Within AM05, a sheet of GeSe (remark: without LO-TO splitting) is found to have a highest Γ-point phonon frequency of 239 cm-1.

Within DFT (LDA), orthorhombic WCrGe2Si2 in Amm2, No. 38 is found to have a heat of formation of -0.19 eV/atom.

Within DFT-PBE, w-BN (biaxially strained by -1.5% in the (0001) plane) is found to have a softest optical mode frequency at q = 0 (negative if unstable) of 474.9 cm-1.

Within DFT-PBE, Hg2SSe in P3m1 is found to have a softest optical mode frequency at q = 0 (negative if unstable) of 21.61 cm-1.

orthorhombic CuScSn2O6 in Amm2, No. 38 was studied in HSE03, where its theoretical energy gap equals 1.69 eV.

Within optB88-vdW, rhombohedral ordered Ca0.5Sr0.5F2 in R-3m, No. 166 is found to have a heat of formation of -4.45 eV/atom.

A 2D form of ordered InSe0.5S0.5 (uniaxial strain of +2% in the sheet plane, transverse to the shortest primitive vector) was studied in DFT-PBEsol (remark: doubtful), where its mh* (harmonic average over directions) equals 2.915 m₀.

Mg2Cd2SSeTe2 in Pmm2 (+0.5% biaxial strain in the (001) plane) was studied in DFT-PBE, where its CBM effective mass equals 0.14 m₀.

Within GW (G0W0 from LDA), trigonal ordered GaP0.5As0.5 in P3m1, No. 156 (keeping the Al2PAs lattice) is found to have a theoretical energy gap of 1.18 eV. When unstrained GaP0.5As0.5 (alloy, F-43m) is measured, the band gap is 2.0 eV (300 K).

Within DFT-r2SCAN, ZnIn2Se4 in I-4 (+2.25% biaxial strain in the (001) plane) is found to have a theoretical Eg^dir of 1.449 eV. Experimentally, unstrained ZnIn2Se4 (thiogallate, I-4) has a smallest direct gap of 1.82 eV (300 K, optical).

gamma-CuI was studied in rSCAN, where its CBM effective mass equals 0.18 m₀. Measurements on CuI (F-43m) find an electron mass of 0.3 m_e (from emission band temperature shift, exciton-electron collision emission).

rhombohedral ordered Mg0.5Cd0.5S in R-3m, No. 166 (at a pressure of 4 GPa) was studied in r²SCAN+D3(BJ), where its average volume per atom equals 17.9 Å³/atom.

Within GW (G0W0 from PBE), tetragonal ordered Sc0.5Al0.5N in P4/mmm, No. 123 (uniaxial strain ∥ [100]: -1%) is found to have a theoretical energy gap of 1.66 eV.

orthorhombic NiGe was studied in DFT-r2SCAN (remark: doubtful: it includes the strain energy of another functional's geometry), where its heat of formation equals -0.28 eV/atom.

cubic ordered W0.5Mo0.5O3 in Fm-3m, No. 225 (under biaxial strain of +3% in the (001) plane, other dimensions fixed) was studied in DFT-PBEsol (remark: doubtful: the gap is so narrow that the bands may be crossed or inverted), where its theoretical Eg^dir equals 0.067 eV.

tetragonal Sr2FeVO6 in P4/mmm, No. 123 was studied in PBE+U, where its net magnetization equals 0.50 μB/atom.

B2 YIr was studied in DFT-PBEsol, where its average volume per atom equals 19.3 Å³/atom. Experimentally, YIr (Pm-3m) has a volume of 19.65 Å³/atom (diffraction).

Within DFT-PBEsol, delta-H4NBr is found to have a ν (Hill average) of 0.271, a polycrystalline longitudinal elastic wave velocity vl of 3.946 km s⁻¹, an aggregate shear-wave velocity VS of 2.212 km s⁻¹ and a Debye temperature from elastic constants of 336.4 K. In the lab, H4NBr (solid, Pm-3m) shows a Debye temperature of 177 K (from elastic constants).

hexagonal close-packed Nb was studied in DFT-r2SCAN, where its D(E) averaged from about 0.2 eV below to about 0.2 eV above EF equals 1.318 states/eV per atom and its average vF equals 4.945 10⁵ m/s.

orthorhombic TaW3S8 in Pmm2, No. 25 (biaxially strained by -1% in the (010) plane) was studied in r²SCAN+D3(BJ), where its D(E) averaged from about 0.4 eV below to about 0.4 eV above EF equals 0.206 states/eV per atom, its E_strained − E_unstrained equals 3.566 meV/atom and its direction-averaged in-plane stress σip (positive for tension) equals -3.088 GPa.

MgZnSn2O6 in R3 (-2% biaxial strain in the (0001) plane) was studied in DFT-PBEsol, where its average volume per atom equals 11.1 Å³/atom.

Within GFN1-xTB (tight binding), cubic HfSi5N8 in F-43m, No. 216 is found to have a bulk elastic modulus of 207 GPa.

hexagonal CsTiBr3 in P63/mmc, No. 194 (biaxially strained by +3% in the (0001) plane) was studied in DFT (LDA) (remark: doubtful: the k-mesh, or the interpolation on it, may be too coarse), where its highest spin magnetic moment among all atomic sites equals 0.817 μB.

BaSrTi2O6 in P4/mmm (+4.5% shear strain between [110] and [001]) was studied in DFT-PBE, where its E_strained − E_unstrained equals 9.059 meV/atom and its shear component of the stress tensor equals 5.110 GPa.